DFT results

Ti6CrSn2 (space group P-62m) by r2SCAN => Curie Weiss temperature -636 K
VP2S6 (space group P1) by r2SCAN+rVV10 shifted to the HSE06 gap => calculated onset above band gap 0.09 eV, onset of direct absorption at 10 per μm 1.52 eV, direct absorption at 589 nm 8.4 per μm, efficiency of an ideal solar cell 0.5 μm thick by direct absorption 30.5 %
BaYBSe4 (space group P21/m) by r2SCAN+rVV10 shifted to the HSE06 gap => calculated onset above band gap 0.94 eV, onset of direct absorption at 10 per μm 3.69 eV, direct absorption at 589 nm 0.00 per μm, efficiency of an ideal solar cell 0.5 μm thick by direct absorption 4.8 %
Fr2MgZn3F12 (space group R-3m) by r2SCAN => electrons per atom (filled shells, Zn 3d) 9.7, band centre from the Fermi level (filled shells, Zn 3d) -4.21 eV, electrons per atom (filled shells, F 2p) 5.7, band centre from the Fermi level (filled shells, F 2p) -2.18 eV
Sc4PtCu3 (space group R-3m) by r2SCAN => states at the Fermi level 0.62 per eV per atom
Ti2ZnB2 (space group Cmmm) by r2SCAN => energy of formation -0.77 eV per atom
DySCl (space group P21/c) by r2SCAN => quadrupole coupling size (Cl) 11.5 MHz, highest NQR line (Cl) 6.27 MHz
BaLaCuTeSeS (space group Pnma) by r2SCAN+rVV10 => volume 26.9 Å³ per atom
Zr2P3S (space group P4mm) by r2SCAN => resistivity times mean free path along worst axis 262 ×10⁻¹⁶ Ω m²
Ag(C6H6N4)(PF6) (space group P-1) by r2SCAN+rVV10 => gap slope with pressure -93.6 meV/GPa, calculated gap slope with log volume 1.77 eV, calculated least direct gap slope with log volume 1.70 eV, hydrostatic bulk modulus 18.9 GPa
Nb4AuC2 (space group Cmcm) by r2SCAN => reflectance (450 nm) 48 %, reflectance (550 nm) 51 %, reflectance (633 nm) 56 %, reflectance (650 nm) 56 %
γ-silver sulfide iodide by r2SCAN => electron density of states mass 0.20 m_e, effective density of conduction states at 300 K 2.2e+18 per cm³, distance to the next conduction band 1.66 eV, hole mass 1.4 m_e, hole density of states mass 6.1 m_e, effective density of valence states at 300 K 3.8e+20 per cm³
AuSbAs (space group P2_13) by r2SCAN (remark: metallic, and in good metals electrons carry most of the heat) => bulk over shear modulus 2.81, longitudinal sound speed 3.73 km/s, transverse sound speed 1.83 km/s, mean sound speed 2.06 km/s, Debye temperature 216 K, minimum lattice thermal conductivity 0.51 W/(m K)
Ba3Rh(BO3)3 (space group R-3) by r2SCAN => hole mass (along c) 4.2 m_e
Ni5Ga2Sn (space group I4/mmm) by r2SCAN => colour CIELAB (L*) 80, colour CIELAB (a*) -1, colour CIELAB (b*) 14, colour CIELAB (C*) 14
K2TiTeS2 (space group Cmcm) by r2SCAN+rVV10 => bulk modulus 27 GPa
CsBiCuBr6 (space group P1) by r2SCAN+rVV10 shifted to the HSE06 gap => refractive index at long wavelengths 2.16, electronic permittivity 4.68, refractive index at 589 nm 2.21, birefringence at long wavelengths 0.329, birefringence at 589 nm 0.480, onset of direct absorption at 1 per μm 1.74 eV
La2ScNiRh2Sn3 (space group Amm2) by r2SCAN => interband ε2 (3 eV) 16, interband ε2 (5 eV) 9.3
Cu2Au3Zn (space group Cmmm) by r2SCAN => mean Bader charge (Cu) 0.36 e, mean Bader charge (Au) -0.46 e, mean Bader charge (Zn) 0.65 e
C10H10Cl6N2O2U (space group P-1) by r2SCAN+rVV10 => elastic constant (C11) 21.3 GPa, elastic constant (C12) 9.5 GPa, elastic constant (C13) 10.6 GPa, elastic constant (C22) 24.2 GPa, elastic constant (C23) 14.7 GPa, elastic constant (C33) 17.7 GPa
Au6Sn12Ge (space group R-3) by r2SCAN => electrons per atom (filled shells, Ge 4s) 1.5, band centre from the Fermi level (filled shells, Ge 4s) -8.69 eV, electrons per atom (filled shells, Ge 4p) 2.8, band centre from the Fermi level (filled shells, Ge 4p) -3.74 eV
Sc4Nb2Si3C3 (space group C2/c) by r2SCAN => band centre from the Fermi level (filled shells, C 2p) -3.05 eV
Tl2BaMo2O8 (space group R-3m) by r2SCAN => electrons per atom (filled shells, Tl 6s) 1.8, band centre from the valence band top (filled shells, Tl 6s) -2.35 eV, electrons per atom (filled shells, Tl 6p) 0.5, band centre from the valence band top (filled shells, Tl 6p) -3.22 eV, electrons per atom (filled shells, Ba 5p) 5.9, band centre from the valence band top (filled shells, Ba 5p) -10.69 eV
HgTaI6 (space group C2/m) by r2SCAN+rVV10 shifted to the HSE06 gap => refractive index at 589 nm (at 55° from a) 0.44, refractive index at 589 nm (along b) 3.01, refractive index at 589 nm (at 34° from c) 3.32
Cr5Rh6Sn (space group Immm) by r2SCAN => energy of formation -0.21 eV per atom
ordered Mg0.5Zn0.5Ni (space group I4/mmm) by r2SCAN => plasma frequency 6.06 eV, rms Fermi velocity 8.07 ×10⁵ m/s, resistivity times mean free path 11.0 ×10⁻¹⁶ Ω m², lowest plasma frequency 5.09 eV, highest plasma frequency 7.64 eV, resistivity times mean free path along best axis 6.75 ×10⁻¹⁶ Ω m²
Ta4GeC2N (space group P-6m2) by r2SCAN => nearest neighbours (Ta–C) 2.17 Å, nearest neighbours (Ta–N) 2.33 Å, nearest neighbours (Ta–Ge) 2.71 Å
C5H5Cl2N3 (space group Iba2) by r2SCAN+rVV10 => distance to the next valence band 0.02 eV
V4WFe (space group P4/mmm) by r2SCAN => field gradient Vzz (W) 1.06 ×10²¹ V/m², field gradient's asymmetry (W) 0.00, field gradient Vzz (Fe) -3.38 ×10²¹ V/m², field gradient's asymmetry (Fe) 0.00
CsFePdF6 (space group P312) by r2SCAN+U => mean Bader basin volume (Cs) 37.3 Å³, mean Bader basin volume (Fe) 7.3 Å³, mean Bader basin volume (Pd) 15.8 Å³, mean Bader basin volume (F) 16.0 Å³
Mn2TaAl (space group P4/mmm) by r2SCAN => interband ε2 (3 eV) 15, interband ε2 (5 eV) 11
K3Ta3Si2O13 (space group P-62m) by r2SCAN => volume 13.3 Å³ per atom [lab value: volume 13.34 Å³/atom (diffraction)]